* LuAgSe2 in P-3m1, #164: r2SCAN mean atomic volume 23.3 Å^3/atom
* Ag2ZrCl6 in P-31c, #163: r2SCAN+rVV10 density 3.92 g/cm^3, energy relative to competing phases 7 meV/atom, cohesion energy 3.74 eV atom⁻¹
* Ag3Au2In5Se10 in P1, #1: r2SCAN+rVV10 density 6.32 g/cm^3, cohesion energy 3.31 eV atom⁻¹
* Ga2TeS2 in I41md: r2SCAN+rVV10 net spin moment 0.00 μ_B/atom
* Mn2CuAlSi3 in I4mm, #107: r2SCAN net spin moment 0.00 μ_B/atom
* KCr2P2 in I4/mmm, #139: r2SCAN+rVV10 largest site-resolved magnetic moment 2.44 μ_B, magnetization 0.00 T, absolute spin polarisation at the Fermi level 0.0 %, ferromagnetic stabilization energy relative to the lowest competing magnetic order -1.3 meV per magnetic atom
* thallium tantalum selenide (Tl3TaSe4) in P-43m, #215: r2SCAN density 3.75 g/cm^3, energy relative to competing phases 89 meV/atom, cohesion energy 3.66 eV atom⁻¹
* LaYCl6 in P-1, #2: r2SCAN net spin moment 0.00 μ_B/atom
* Ba2SiTe4 in P21/m, #11: r2SCAN mean atomic volume 37.9 Å^3/atom
* Ta4BeSi in P4/nbm: PBE mean atomic volume 15.6 Å^3/atom
* LiWIr2 in Fm-3m, #225: r2SCAN largest site-resolved magnetic moment 0.30 μ_B, magnetization 0.15 T, absolute spin polarisation at the Fermi level 51 %, ferromagnetic stabilization energy relative to the lowest competing magnetic order 4.7 meV per magnetic atom
* MnBe5P4 in I-4, #82: r2SCAN+rVV10 net spin moment 0.00 μ_B/atom
* NiTeSe in P3m1, #156: r2SCAN density 7.07 g/cm^3, energy relative to competing phases 8 meV/atom, cohesion energy 3.42 eV atom⁻¹, total density of states (TDOS) at EF 0.41 per eV per atom; vs experimental value: NiTeSe (kitkaite, P-3m1): density 7.19 g/cm³ (calculated from cell)
* ordered W0.5Mo0.5NiP2 in P-6m2, #187: r2SCAN occupied Mo d-band center -3.62 eV
* Ba2RhNbO6 in P4/mmm, #123: r2SCAN density 7.04 g/cm^3, energy relative to competing phases 54 meV/atom, cohesion energy 5.93 eV atom⁻¹
* Na2LiAlF6 in P21/c: r2SCAN density 3.12 g/cm^3, energy relative to competing phases 0 meV/atom, cohesion energy 4.70 eV atom⁻¹
* RaBa2Ac2Sb2Se2S in R3m: r2SCAN+rVV10 density 6.18 g/cm^3, cohesion energy 4.75 eV atom⁻¹
* ThOsCl in P-3m1, #164: r2SCAN+rVV10 (remark: the magnetic order is undecided) largest site-resolved magnetic moment 0.13 μ_B, magnetization 0.02 T, absolute spin polarisation at the Fermi level 25 %, ferromagnetic stabilization energy relative to the lowest competing magnetic order 0.0 meV per magnetic atom
* FeVO4 in P-43m: r2SCAN+U largest site-resolved magnetic moment 3.81 μ_B, magnetization 0.00 T, ferromagnetic stabilization energy relative to the lowest competing magnetic order -19.2 meV per magnetic atom; vs experimental value: FeVO4 (P-1): ordered moment 4.51 μB (for Fe, the largest of three sites, along the ellipse's major axis, at 2 K, by neutron diffraction)
* BiCdO2Br in Amm2, #38: r2SCAN+rVV10 mean atomic volume 19.9 Å^3/atom
* T2-MgAl2C2 in P-3m1, #164: r2SCANh mean atomic volume 11.3 Å^3/atom; vs experimental value: volume 11.49 Å³/atom (298 K, diffraction)
* Na3MoRh2As3 in P21/m: PBEsol net spin moment 0.00 μ_B/atom
* BaTiFeH6 in P-6m2, #187: r2SCAN (remark: the magnetic order is undecided) net spin moment 0.00 μ_B/atom
* Ca3PtTl in Pmc21, #26: r2SCAN formation energy per atom -0.62 eV atom⁻¹
* K4CuAuBi2 in C2/m, #12: r2SCAN+rVV10 G 8 GPa, Young's modulus (Y) 22 GPa
* AgIn3Sb2Te2 in Cm, #8: r2SCAN+rVV10 density 5.77 g/cm^3, energy relative to competing phases 34 meV/atom, cohesion energy 2.95 eV atom⁻¹
* CsAgCrTe2 in Cccm: r2SCAN largest site-resolved magnetic moment 3.61 μ_B, magnetization 0.00 T, ferromagnetic stabilization energy relative to the lowest competing magnetic order -18 meV per magnetic atom
* Rb2AgSbI6 in P-3: HSE06 theoretical band gap Eg 2.80 eV
* Ba4I3ClF4 in P4mm, #99: r2SCAN mean atomic volume 28.4 Å^3/atom
* Th2InGa2 in P4/mbm, #127: r2SCAN mean atomic volume 24.9 Å^3/atom
* Na2ThS3 in R-3: HSEsol theoretical lowest direct bandgap 3.88 eV, density 4.24 g/cm^3, energy relative to competing phases 62 meV/atom
* Ba3Fe(CN)3 in P63/m: r2SCAN net spin moment 0.00 μ_B/atom